Q: What does revPBE+D3 give for barium zinc oxysulfide [Cmcm, #63]?
A: The length of lattice vector a is 3.926 angstrom, the cell length b is 12.835 angstrom and the unit-cell parameter c is 6.080 angstrom.
Measurements on BaZnOS (Cmcm) find a = 3.962, b = 12.854, c = 6.117 Å (240 K, diffraction, on the paper's own axes).

Task: estimate the DFT-LDA result for YCu [Pm-3m].
Answer: formation energy from the elements -0.23 eV per atom
In experiments on it, the formation enthalpy is -39 kJ/mol.

Q: What does revTPSS give for beryl (Be3Al2Si6O18)?
A: The calculated band gap is 5.63 eV.
In the lab, it shows a band gap of 8.9 eV (single crystal, 300 K, estimate from VUV reflection and luminescence excitation spectra).

Task: estimate the CAM-B3LYP result for Cu2 O5 S2 Sc2 Sr3 [I4/mmm, #139] (single point on the r2SCAN geometry).
Answer: calculated direct band gap 6.02 eV
Experiment gives it an optical gap of 3.1 eV (polycrystal, direct, bulk sample).

Q: What does revTPSS give for potassium nonahydridorhenate [P-62m, #189]?
A: The length of lattice vector a is 9.531 angstrom and the unit-cell parameter c is 5.529 angstrom.
Measurements on it find a = 9.61, c = 5.51 Å (single crystal, X-ray diffraction).

Q: What does GGA-PBEsol give for gadolinium cuprate [I4/mmm, #139]?
A: The formation energy from the elements is -2.71 eV per atom.

Q: What does RPA give for B1 chromium nitride (single point on the r2SCAN geometry)?
A: The binding energy per atom relative to free atoms is 4.83 eV per atom.
As measured, it has a cohesive energy of 5.14 eV per atom (NaCl type).

Task: estimate the optB88-vdW result for GGG (gadolinium gallium garnet).
Answer: mean atomic volume 12.1 Å3/atom
Experimentally, Gd3Ga5O12 (Ia-3d) has a volume of 11.87 Å³/atom (diffraction).

Task: estimate the GGA-PBEsol result for antimony sulfobromide [Pnma, #62].
Answer: mean atomic volume 26.3 Å3/atom
As measured, SbSBr (Pnma) has a volume of 26.01 Å³/atom (diffraction).

Q: What does r2SCAN-L give for TiFe [Pm-3m]?
A: The spin magnetic moment μS on the titanium atom is 0.00 Bohr magnetons and the spin magnetic moment μS on the iron atom is 0.00 Bohr magnetons.

Q: What does GGA-PBEsol give for Ag1 Ge1 Yb1 [P-62m, #189]?
A: The magnetic moment is 0.00 μB/atom.

Task: estimate the revTPSS result for TmZn [Pm-3m].
Answer: bulk modulus K 72 GPa
In experiments on it, the bulk modulus is 70.7 GPa (300 K).

Task: estimate the vdW-DF2 result for L21 Pd2TiIn.
Answer: spin magnetic moment μS on the titanium atom 0.00 Bohr magnetons

Q: What does HSEsol give for laurite (ruthenium disulfide)?
A: The calculated direct band gap is 2.30 eV.
When RuS2 (Pa-3) is measured, the smallest direct gap is 1.85 eV.

Task: estimate the optB86b-vdW result for rock salt calcium selenide.
Answer: ωTO(Γ) 183 cm⁻¹
When it is measured, the zone-centre TO phonon is 168 cm⁻¹.

Task: estimate the an optimally tuned hybrid with spin-orbit coupling result for Cu3 Li1 S4 Ti1 [P-43m, #215] (single point on the r2SCAN geometry).
Answer: calculated direct band gap 3.27 eV

Task: estimate the r2SCAN+D4 result for B2 Bi4 O9 [P21/c, #14].
Answer: mean atomic volume 13.5 Å3/atom
As measured, B2 Bi4 O9 (P21/c) has a volume of 13.55 Å³/atom (diffraction).

Task: estimate the revPBE+D3 result for Ba2 O8 V2 Zn1 [P21/c, #14].
Answer: formation energy from the elements -2.52 eV per atom

Q: What does HSEsol give for GdFeO3 [Pnma] (remark: the highest of several in any direction)?
A: The ωLO(Γ) is 661 cm⁻¹.

Q: What does rVV10 give for calcium tungstate [I41/a, #88] (remark: without LO-TO splitting)?
A: The ω_max(Γ) is 879 cm⁻¹.
When CaWO4 (I41/a) is measured, the highest zone-centre phonon is 910 cm⁻¹ (spontaneous Raman).

Task: estimate the r2SCAN meta-GGA result for cubic barium stannate [Pm-3m, #221].
Answer: length of lattice vector a 4.137 angstrom
When BaSnO3 (Pm-3m) is measured, a = 4.117 Å (powder, X-ray diffraction).

Task: estimate the BLYP result for chromium gallium carbide [P63/mmc, #194].
Answer: formation energy from the elements -0.04 eV per atom

Q: What does HSE06+D3 give for FeB-type titanium monoboride?
A: The formation energy from the elements is -1.00 eV per atom.
Experimentally, TiB (Pnma) has a formation enthalpy of -158.8 kJ/mol (literature value).

Task: estimate the BEEF-vdW result for W5Si3-type pentavanadium trisilicide.
Answer: spin magnetic moment μS on the vanadium atom 0.00 Bohr magnetons

Task: estimate the GGA-PBE result for Na2 O12 Se4 Zn3 [C2/c, #15].
Answer: formation energy from the elements -1.20 eV per atom

Task: estimate the revPBE result for skutterudite EuOs4Sb12.
Answer: length of lattice vector a 9.476 angstrom
As measured, it has a = 9.319 Å (filled skutterudite).

Task: estimate the r2SCAN+D3 result for Eu1 Li1 P1 Se4 [Ama2, #40].
Answer: calculated band gap 0.13 eV
As measured, it has an optical gap of 2.0 eV (at an unstated temperature).

Q: What does RPBE give for Na2MoO4 [Fd-3m]?
A: The mean atomic volume is 14.8 Å3/atom.
In the lab, it shows a volume of 13.50 Å³/atom (298 K, diffraction).

Task: estimate the r2SCAN0 result for chalcopyrite silver gallium selenide [I-42d, #122].
Answer: length of lattice vector a 6.010 angstrom and unit-cell parameter c 10.925 angstrom
Experimentally, it has a = 5.989 Å (powder X-ray diffraction).

Task: estimate the vdW-DF-cx result for C2 Mg1 Na2 O6 [R-3, #148].
Answer: length of lattice vector a 4.973 angstrom and unit-cell parameter c 16.337 angstrom
In experiments on it, a = 4.939, c = 16.382 Å (single crystal, synchrotron single-crystal XRD).

Q: What does mTASK give for beta-gallium(II) sulfide [P63/mmc, #194] (cell and ions relaxed in r2SCAN+rVV10)?
A: The calculated direct band gap is 3.40 eV.
As measured, it has a smallest direct gap of 2.8 eV (298 K, approximate one-photon absorption edge).

Task: estimate the optB88-vdW result for hexagonal La2O3 [P-3m1].
Answer: isotropic shear modulus 42.2 GPa, polycrystalline elastic modulus E 113 GPa, isotropic Poisson ratio ν 0.342, stiffness matrix element C11 206 GPa, stiffness matrix element C12 124 GPa and stiffness matrix element C13 83.1 GPa